Computed values

Calculations on tetragonal O₄SiZr (space group I4₁/amd) with HSEsol yield a calculated band gap E_g of 6.49 eV. In experiments on it, the band gap is 7.1 eV (estimate from synchrotron-excited luminescence spectra).
With DFT-LDA, we obtain for quartz (O₂Si) (space group P3₁21) a volume per atom of 12.2 Å³ per atom. As measured, it has a volume of 12.56 Å³/atom (diffraction).
With DFT (r2SCAN), we obtain for CuAu-ordered GaP₀.₅As₀.₅ (space group P-4m2) (-3% biaxial strain in the (001) plane) a volume per atom of 20.9 Å³ per atom.
Calculations on berndtite (S₂Sn) (space group P-3m1) (+1% biaxial strain in the (0001) plane) with PBE+D3 yield an average electron effective mass of 0.43 m0.
Calculations on hcp Ag (started as hcp) with PBE+SOC yield a N(E) within ~0.2 eV of E_F of 0.278 states/eV per atom and a ⟨v_F⟩ of 13.39 10⁵ m/s.
With DFT-LDA, we obtain for collapsed tetragonal As₂CaFe₂ (space group I4/mmm) a ΔE_f of -0.67 eV atom⁻¹.
With DFT (PBEsol), we obtain for NiAs-type ScTe (space group P63/mmc) (+2.4% uniaxial strain along [0001]) (remark: without LO-TO splitting) a highest Γ-point phonon frequency of 228 1/cm.
Calculations on L12 Pd₃Sn with PET-OMAD-S (machine-learned potential) yield a volume per atom of 15.7 Å³ per atom. In the lab, Pd3Sn (Pm-3m) shows a volume of 15.61 Å³/atom (diffraction).
Calculations on chalcopyrite AlCuTe₂ with DFT (PBEsol) (remark: doubtful: differences from other cells or methods may come from unequal k-meshes, smearings or other settings) yield an average linear thermal expansion coefficient at 300 K of 6.812 ×10⁻⁶ K⁻¹ and a heat-capacity-weighted average of the mode Grüneisen parameters at 300 K of 0.811. Experiment gives AlCuTe2 (I-42d) a linear thermal expansion coefficient of 9.13 10⁻⁶/K (chalcopyrite, powder, 298 K, average over directions, (2a+c)/3, X-ray diffraction).
With DFT (PBEsol), we obtain for rhombohedral ordered In₀.₅Al₀.₅Sb (space group R3m) a bulk modulus B of 48 GPa.
With DFT (PBEsol), we obtain for cubic AgMo₃ (space group Pm-3m) a bulk modulus B of 245 GPa.
With DFT (PBEsol), we obtain for 3R-CaSi₂ (+2.4% uniaxial strain along [11-20], other dimensions held) a N(E) within ~0.2 eV of E_F of 0.248 states/eV per atom, a ⟨v_F⟩ of 4.193 10⁵ m/s, an orientationally averaged unscreened plasma frequency of 2.478 eV, a bulk resistivity × MFP, directional mean of 39.11 10⁻¹⁶ Ω m², an E(ε) − E(0) of 4.830 meV per atom and a uniaxial stress (+ tensile, − compressive) of 2.928 GPa.